Computed values

formula & symmetry & case & theory & remark & highest phonon wavenumber at q = 0 (without LO–TO splitting) [1/cm] & experiment \\
\hline
NiSi & Pmmn & +3% shear strain between [010] and [100] & DFT-LDA & without LO-TO splitting & 433 & NiSi (Pnma): highest zone-centre phonon 398 cm⁻¹ (film, Raman scattering at room temperature) \\
SrAlGaB2O7 & No. 146 & (0001) plane strained biaxially by -1.5% & MACE-MPA-0 (machine-learned potential) & without LO-TO splitting & 1254 & - \\
YAu2Ge2 & No. 139 & - & PET-OMAD-S (machine-learned potential) & without LO-TO splitting & 280 & - \\
LaPtAl3 & I4mm & - & PET-OMAD-S (machine-learned potential) & without LO-TO splitting & 340 & - \\
Zr3In & No. 47 & - & HISS & without LO-TO splitting & 185 & - \\
Cd3ZnO4 & P-43m & +1% biaxial strain in the (110) plane, other dimensions held & DFT (PBEsol) & without LO-TO splitting & 477 & - \\
Sn2GeSSe5 & No. 156 & - & rVV10 & without LO-TO splitting & 279 & - \\
RbCdYBr6 & No. 149 & - & r²SCAN+D3(BJ)-ATM & without LO-TO splitting & 203 & - \\
MgRhSb & No. 216 & - & DFT (r2SCAN) & without LO-TO splitting & 245 & - \\
PCl3 & P-1 & - & DFT-LDA & without LO-TO splitting & 496 & - \\
BaSrCdF6 & No. 44 & - & DFT (r2SCAN) & without LO-TO splitting & 358 & - \\
YScAu4 & No. 12 & - & DFT (r2SCAN) & without LO-TO splitting & 233 & - \\
RbInSbH & P3m1 & - & r²SCAN+D3(BJ) & without LO-TO splitting & 1440 & - \\
NbSe2IBr & P-1 & - & HSE06+D3(BJ) & without LO-TO splitting & 359 & - \\
SiO2 & No. 5 & (010) plane strained biaxially by -1.6% & hybrid DFT (HSE06) & without LO-TO splitting & 1239 & unstrained SiO2 (P42/mnm): highest zone-centre phonon 966.2 cm⁻¹ (Raman) \\
GeBi2Te4 & No. 166 & +0.75% [1-100] uniaxial strain & rVV10 & without LO-TO splitting & 139 & unstrained GeBi2Te4 (R-3m): highest zone-centre phonon 152 cm⁻¹ (single crystal, 300 K, Raman scattering) \\
Cu2IrHg & No. 123 & - & DFT (r2SCAN) & without LO-TO splitting & 207 & - \\
TiPd2In & No. 225 & - & PET-OMat-S (machine-learned potential) & without LO-TO splitting & 173 & - \\
Mg3BN3 & No. 194 & (0001) plane strained biaxially by +1.5% & DFT (r2SCAN) & without LO-TO splitting & 1837 & - \\
RaAu2I6 & I4/mmm & - & PET-MAD-S 1.6 (machine-learned potential) & without LO-TO splitting & 180 & - \\
CaO & - & -0.8% [110] uniaxial strain & DFT (PBEsol) & without LO-TO splitting & 284 & unstrained CaO (Fm-3m): highest zone-centre phonon 295 cm⁻¹ (infrared dielectric response) \\
ZrTe & No. 129 & - & hybrid DFT (HSE06) & without LO-TO splitting & 201 & - \\
Mg2Sc6N & No. 225 & - & DFT-LDA & without LO-TO splitting & 438 & - \\
Tl2AgBiCl6 & No. 225 & - & DFT (PBEsol) & without LO-TO splitting & 294 & - \\